PET-MAD-S 1.6 (machine-learned potential) predicts that Ag2ZnSiSe2Te2 (C2) (+2% uniaxial strain along [100], other dimensions held) has an E_strained − E_unstrained of 2.396 meV per atom and an applied uniaxial stress (σ > 0 for tension) of 1.417 GPa.
optB86b-vdW predicts that Mg₃Y₂CuAu (Amm2) has a density of electronic states g(E) within roughly 0.2 eV on either side of the Fermi level of 0.644 states/eV per atom.
DFT-LDA gives CClN (P4/nmm) a lowest Γ-point phonon frequency excluding acoustic modes (imaginary reported as negative) of 85.37 cm⁻¹.
BLYP predicts that LaZnGa (P6₃mc) (remark: doubtful: it includes the strain energy of another functional's geometry) has a formation energy from the elements of -0.56 eV/atom.
r²SCAN+rVV10 gives HfPt₂Se₅Te (P3m1) an atomic volume of 23.4 Å³ per atom.
WC predicts that orthorhombic tridymite (SiO₂) (C222₁) (-2% uniaxial strain along [100]) has a me* of 1.03 m0. In experiments on SiO2 (amorphous), the electron mass is 0.5 m_e (film, tunnelling effective mass, thermally grown thin oxide, Fowler-Nordheim tunnelling).
PET-MAD-S 1.6 (machine-learned potential) predicts that Cs₂SnGeI₆ (R3m) has an atomic volume of 46.0 Å³ per atom.
r2SCAN meta-GGA predicts that K₂Se₅ (C2/m) (at 1 GPa) has a me* of 0.39 m0.
HLE17 gives CIN (Pmmn) a calculated min. direct gap of 4.311 eV.
AM05 predicts that In2C3N6 (C2/m) (remark: doubtful: it includes the strain energy of another functional's geometry) has a formation energy from the elements of 0.13 eV/atom.
r2SCAN meta-GGA predicts that Ga₂Al₅Sb₇ (R3m) (-1% biaxial strain in the (0001) plane) has an atomic volume of 28.9 Å³ per atom.
r2SCAN meta-GGA gives CsMg₃CdSb₃ (Pmm2) a me* of 0.24 m0.
HSE06 hybrid DFT gives K₃AlF₆ (Fm3̄m) (-1% biaxial strain in the (001) plane) an atomic volume of 15.8 Å³ per atom.
EAM (force field) gives Au₇Cu₂ (P3̄1m) (remark: without LO-TO splitting) a top zone-centre optical mode of 163 cm⁻¹.
HSE06 hybrid DFT predicts that Ca₄Mg₂As₂BiSb (Cm) (-0.5% uniaxial strain along [001]) has a calculated min. direct gap of 1.659 eV.
DFT (PBEsol) predicts that Sc4AuCu2Zn (R-3m) (remark: without LO-TO splitting) has a top zone-centre optical mode of 233 cm⁻¹.
HSE06 hybrid DFT predicts that LaRu₂Si₂ (I4/mmm) has a density of electronic states g(E) within roughly 0.2 eV on either side of the Fermi level of 0.297 states/eV per atom.
r2SCAN meta-GGA gives Sc₄Pd₄SnPb (P4/m) an atomic volume of 19.3 Å³ per atom.
DFT (PBEsol) gives BaCaZn₂Bi₄ (Imma) (on the lattice of BaCaCd2Bi4) a ⟨dNN⟩ of 3.099 Å and a ⟨d⟩ from the Zn site to its 12 NNs of 3.274 Å.
PET-MAD-S 1.6 (machine-learned potential) predicts that ZrPo (P63/mmc) (+0.5% uniaxial strain along [1-100]) has an atomic volume of 25.9 Å³ per atom. Experiment gives unstrained ZrPo (P63/mmc) a volume of 24.30 Å³/atom (diffraction).
rVV10+SOC predicts that La₃Y₃Pd₈ (R3) has a density of electronic states g(E) within roughly 0.4 eV on either side of the Fermi level of 0.569 states/eV per atom.
PET-OMat-S (machine-learned potential) gives U₂Hf (P6/mmm) a formation energy from the elements of 0.12 eV/atom.
DFT (PBEsol) gives zinc-blende CdTe (F-43m) (+3% shear strain between [001] and [110]) an E_strained − E_unstrained of 1.906 meV per atom and a tangential stress of 0.595 GPa.
HSE12s gives ZrPt₅Co₂ (I4/mmm) (spins alternating (110) planes) a magnetic moment of 0.00 μB/atom.
HSE06 hybrid DFT gives Ag₃AlGa₂S₆ (P31m) (P31m order with 67% unlike pairs) an atomic volume of 18.7 Å³ per atom.
mBJ predicts that In₂AlN₃ (Cm) has a me* of 0.20 m0.
r2SCAN meta-GGA gives CaLaFe₄Ge₄ (P4/mmm) a magnetic moment of 1.08 μB/atom.
DFT (PBEsol) gives TaRuGe (P6̄m2) a Debye temperature from elastic constants of 365.0 K.
r²SCAN+rVV10 gives GeWSSe₃ (Pm) a ⟨d⟩ from the Ge site to its 6 NNs of 2.592 Å.
r2SCAN meta-GGA predicts that BaCaMnCoO₅ (I4/mmm) has a magnetic moment of 0.78 μB/atom.
PET-OMAD-S (machine-learned potential) gives La₂Pd₃CuAl₄ (P4̄m2) a K0 of 94 GPa.
SCAN0 predicts that Sr3NbN3 (Cmcm) (on the lattice of Ca3NbN3) has a calculated min. direct gap of 2.901 eV.